compound	symmetry	system	expt.	method	remark	atomic volume [Å3/atom]
Pt4GeSi3	Pm	+1.2% biaxial strain in the (100) plane	-	PET-OMat-S (machine-learned potential)	-	15.8
GeSiC2	P-6m2	[0001] axis strained uniaxially by +1%	-	r2SCAN+D3(BJ)	-	15.2
K2TaSbO6	Fm-3m	-	-	r²SCAN	-	12.5
CrCoNi2B4	Pm	ε_biax = +1.5% in the (001) plane	-	GGA-PBE	-	8.2
alpha-BeSO4	-	-	volume = 11.59 Å³/atom (diffraction)	PBE+D3(BJ)	-	11.6
PdCo	R-3m	-2.25% biaxial strain in the (0001) plane	-	GGA-PBEsol	not the ground state	12.4
HfNbO4	I41/amd	+1.5% biaxial strain in the (100) plane	-	PET-OMAD-S (machine-learned potential)	-	10.6
Fe2Co2N	P4/mmm	ε_biax = -1.2% in the (001) plane	-	PET-OMat-S (machine-learned potential)	-	10.4